Calculated properties

TiZnGa in P-6m2
functional: SevenNet-l3i5 (machine-learned potential)
remark: without LO-TO splitting
highest optical phonon frequency at Γ: 260 cm-1

double perovskite Ba2CdWO6 in Fm-3m
functional: DFT-r2SCAN
remark: without LO-TO splitting
highest optical phonon frequency at Γ: 842 cm-1
measured: highest zone-centre phonon 845 cm⁻¹ (powder, Raman)

orthorhombic Pt5Ti in Cmmm, orthorhombic
functional: DFT-r2SCAN
remark: without LO-TO splitting
highest optical phonon frequency at Γ: 226 cm-1

RbCs5P2 in P3m1
functional: DFT-PBEsol
remark: without LO-TO splitting
highest optical phonon frequency at Γ: 147 cm-1

trigonal Al2LaScSi2 in P-3m1, trigonal
functional: PET-OMAD-S (machine-learned potential)
remark: without LO-TO splitting
highest optical phonon frequency at Γ: 434 cm-1

rhombohedral RbRhTe2 in R-3m, rhombohedral, lattice fixed to that of KRhTe2
functional: DFT-PBEsol
remark: without LO-TO splitting
highest optical phonon frequency at Γ: 205 cm-1

monoclinic Mg6SSe2Te3 in Pm, monoclinic, (100) biaxial strain, ε = -2.4%
functional: DFT-PBEsol
remark: without LO-TO splitting
highest optical phonon frequency at Γ: 338 cm-1

white tin (Sn), (110) biaxial strain, ε = +2%
functional: DFT (LDA)
remark: without LO-TO splitting
highest optical phonon frequency at Γ: 132 cm-1
measured: unstrained Sn (beta-Sn, body-centred tetragonal, I41/amd): highest zone-centre phonon 125.1 cm⁻¹ (300 K, Raman scattering)